Crystal & Space group & System & Method & Remark & Calculated band-gap energy [eV] & expt. \\
\hline
tetragonal Ta1 V7 & I4/mmm & under 4 GPa & HSE06 & - & 0.00 & - \\
84R-SiC & - & - & HSE06 & - & 2.87 & SiC (4H, P63mc): band gap 3.3 eV \\
trigonal Ti4 W5 & P$\bar{3}$m1 & - & HSE06 & - & 0.00 & - \\
tetragonal Hf9 Pd11 & I4/m & lattice parameters set to Hf$_9$Ni$_{11}$ values & HISS & - & 0.00 & - \\
monoclinic Ag2 Bi1 K3 Na1 Sb1 & Pm & ordering with Pm symmetry, 48% of pairs unlike & MN12-SX & doubtful: a label or description may not fit the structure that was computed & 1.34 & - \\
triclinic Cr1 W1 Zr10 & P$\bar{1}$ & ε$_{biax}$ = -0.8% in the (001) plane & PBEsol & - & 0.00 & - \\
FrCsPtH2 & P4/nmm & - & SCAN+rVV10 & - & 1.54 & - \\
rhombohedral Al2 Ga2 N7 Sc3 & R3m & - & r²SCANh+SOC & - & 1.75 & - \\
tetragonal Au5 Rh3 & I$\bar{4}$m2 & - & HSE06 & - & 0.00 & - \\
TiTa5Al2 & P-4m2 & on the lattice of TiMo5Al2 & HSE06 & - & 0.00 & - \\
BiPO4 & I41/amd & - & EV93 & - & 4.91 & BiPO4 (P21/c): band gap 3.87 eV (powder, diffuse reflectance) \\
rhombohedral Cu6 Rh1 & R$\bar{3}$m & - & SCAN & - & 0.00 & - \\
trigonal Ir2 Ni1 & P$\bar{3}$m1 & ε$_{biax}$ = +1.5% in the (11$\bar{2}$0) plane & HSE12s & - & 0.00 & - \\
hexagonal Ir6 Mo1 Nb1 & P$\bar{6}$m2 & +1.6% axial strain in the [1$\bar{1}$00] direction & PBEsol & - & 0.00 & - \\
tetragonal Au1 Fe1 Rh1 & P4/nmm & - & rMS-RPBEl & - & 0.00 & - \\
triclinic C$_{51}$H$_{33}$Cl$_3$O$_4$S$_4$ & P1 & under 2 GPa & RS-DDH & - & 4.38 & - \\
monoclinic Cu2 Ge1 Hg1 Se1 Te3 & Cm & - & HSE06 & doubtful & 0.31 & - \\
HfZr4Zn5 & P4/mmm & -1.6% uniaxial strain along [100] & vdW-DF & - & 0.00 & - \\
tetragonal Ag1 Sc2 & I4/mmm & lattice parameters set to Sc$_2$Zn values & AM05 & - & 0.00 & - \\
orthorhombic ordered In$_{0.5}$Sc$_{0.5}$N & Pmc2$_1$ & lattice parameters set to InGaN$_2$ values & LDA & - & 2.09 & - \\
orthorhombic C$_4$H$_6$N$_2$Te$_2$Ge & Pmmn & - & CAM-B3LYP+SOC & - & 6.24 & - \\
cubic In1 Pd3 & Pm$\bar{3}$m & +1.6% uniaxial deformation along [111], cell otherwise fixed & HSE03 & - & 0.00 & - \\
tetragonal Cd1 Cs2 Mg1 P2 & P$\bar{4}$m2 & - & HSE06 & - & 1.55 & - \\
monoclinic Ge3 Pb1 Te4 & Pm & - & r²SCANh & - & 1.06 & - \\